Simulation summary

Compound & Symmetry & System & Theory & Remark & Result & lab value \\
\hline
monoclinic SnNi2Sr2Si3 & Cm & - & AM05 & - & density of states within about 0.4 eV of the Fermi level 0.445 states/eV per atom & - \\
RhCo2Ni3Al6 & Amm2 & Pd substituting for Co (site 2 of 2), 1 in 4 & DFT-r2SCAN & - & density of states within about 0.4 eV of the Fermi level 0.378 states/eV per atom; spin polarisation near the Fermi level 0.24 %; largest spin moment on one atom 1.128 μB & - \\
(001) tetragonal Sn2Ti2Sc2N surface & I4/mmm & 7.4 Å thick layer & DFT-PBEsol & - & work function 3.72 eV & - \\
tetragonal Pd2PtMg & P4/mmm & - & DFT-r2SCAN & - & density of states within about 0.4 eV of the Fermi level 0.778 states/eV per atom & - \\
monoclinic Ag2Pd5La & C2/m & point defect Pt_{Pd} (next to 4 Ag, 2 La and 6 Pd), 1-in-20 replacement & HISS & - & density of states within about 0.4 eV of the Fermi level 0.169 states/eV per atom & - \\
Mg4ScZn5 & P4/mmm & - & AM05 & doubtful & density of states within about 0.2 eV of the Fermi level 0.406 states/eV per atom & - \\
monoclinic Cd2Mg2Se3Te & C2 & - & RS-DDH & - & calculated widest gap near the Fermi level 2.604 eV; calculated gap between filled and empty levels 2.604 eV & - \\
monoclinic GaAlSe2 & Cm & - & HSE06+D3(BJ) & - & bulk modulus 36 GPa & - \\
(001) monoclinic Y2SrF8 surface & C2 & 5.1 Å thick layer & HSE12 & - & ionization energy 10.18 eV & - \\
monoclinic Zn2CdMgSi2O8 & Pm & - & SevenNet-0+D3(BJ) (machine-learned potential) & - & bulk modulus 172 GPa & - \\
trigonal YSiTe3 & P-31m & isolated sheet, thickness of 2 layers & HSE06+D3 & - & mean distance to the nearest neighbour 2.588 Å; height between the outermost atoms 11.34 Å; mean spacing of the layers 7.471 Å & - \\
orthorhombic RbFr4Br5 & Immm & - & DFT-HSE06 & - & volume 50.7 Å³/atom & - \\
trigonal MoWTa2S8 & P3m1 & point defect Cl_{S} (site 6 of 8), 1-in-32 replacement & HSE06+D3(BJ) & doubtful: the cells may differ in a second way, such as a distortion that only some of them made, so their differences needn't come from the stated change & density of states within about 0.4 eV of the Fermi level 0.250 states/eV per atom & - \\
(001) monoclinic TiRbSe2 surface & C2/c & 5.5 Å thick layer & HSE03 & - & net moment 0.25 μB/atom & - \\
(10-10) rhombohedral HfMnF6 surface & R-3 & 8.3 Å thick layer & HISS & - & ionization energy 8.51 eV & - \\
Ti2Fe & I4/mmm & (110) surface, 10.4 Å film & HSE12 & - & calculated band gap 0.00 eV & - \\
Ba3La4O9 & R3 & Br substituting for O (site 3 of 3), 1 in 18 & DFT-PBEsol & - & calculated widest gap near the Fermi level 2.651 eV; calculated gap between filled and empty levels 0.000 eV & - \\
pyrite-type PdN2 & Pa-3 & - & DFT-HSE06 & doubtful: the k-points may have missed a band edge, or a crossing of bands & calculated gap between filled and empty levels 0.171 eV & - \\
tetragonal NiCo4V4 & I4/mmm & - & PET-OMat-S (machine-learned potential) & - & shear modulus (Hill average) 75.04 GPa; Young's modulus (Hill average) 201.3 GPa; elastic constant C11 294.0 GPa; elastic constant C12 156.0 GPa; elastic constant C13 186.6 GPa; elastic constant C33 253.6 GPa & - \\
Te2Se & - & point defect Se_{Te}^0 (3-fold site) in a sheet, Se-rich case, periodic cell with 48 atoms & DFT-PBEsol & - & defect formation energy -0.04 eV & - \\
cubic PdTi4S8 & F-43m & - & DFT-PBEsol & - & calculated gap between filled and empty levels 0.000 eV & - \\
(110) monoclinic Ga2Ag3Sr surface & C2/m & 4.1 Å thick layer & r2SCAN+D4 & doubtful: it includes the strain energy of another functional's geometry & surface energy 0.99 J/m2 & - \\
orthorhombic Al2Co3Ti & Cmmm & point defect V_{Al}^0 (site 2 of 3), 36 atoms per supercell & PBEsol+DMFT & - & largest lasting moment of a d shell in the paramagnet 0.208 μB; largest instantaneous moment of a d shell 1.588 μB & - \\
tetragonal MnCsF4 & P4/n & - & DFT (LDA) & - & largest spin moment on one atom 3.873 μB & ordered moment = 4 μB (for Mn, 2.2 K, neutron powder diffraction) \\
BeCdSi2As4 & I-4 & Al substituting for Cd, 1 in 4 & SCAN+rVV10 & - & substitution energy 0.14 eV & - \\
tetragonal Ni4PdFe4Mn & P4mm & point defect Mo_{Fe} (site 1 of 4), x_Mo = 12.5% & PBEsol+DMFT & - & largest lasting moment of a d shell in the paramagnet 3.276 μB; largest instantaneous moment of a d shell 3.493 μB & - \\
orthorhombic Cu3Pt6WMo2 & Cmmm & - & rev-vdW-DF2 & doubtful: it includes the strain energy of another functional's geometry & energy of formation -0.29 eV/atom & - \\
(100) tetragonal CrHf2Si2 surface & P4/mbm & 6.4 Å thick layer & DFT-PBEsol & - & mean distance to the nearest neighbour 2.529 Å; distance between the film's outermost nuclei 5.228 Å; shortest distance between two atoms 2.424 Å & - \\
L12 Pd3Fe & - & vanadium on the Fe site, 1-in-8 replacement & r2SCAN+rVV10 & doubtful: it includes the strain energy of another functional's geometry & substitution energy -0.48 eV & - \\
hexagonal V5BGe3 & P63/mcm & point defect Ga_{B}, 1-in-4 replacement & r2SCAN+SOC & - & substitution energy 2.01 eV & - \\
hexagonal CrSi2 & - & - & SevenNet-l3i5 (machine-learned potential) & - & energy of formation -0.39 eV/atom & formation enthalpy = -23 kcal/mol (298 K) \\
Mo4AlGeC2 & P-6m2 & neutral Mo vacancy (site 1 of 2), 32-atom cell, from the pure elements & DFT-r2SCAN & - & defect formation energy 0.83 eV & - \\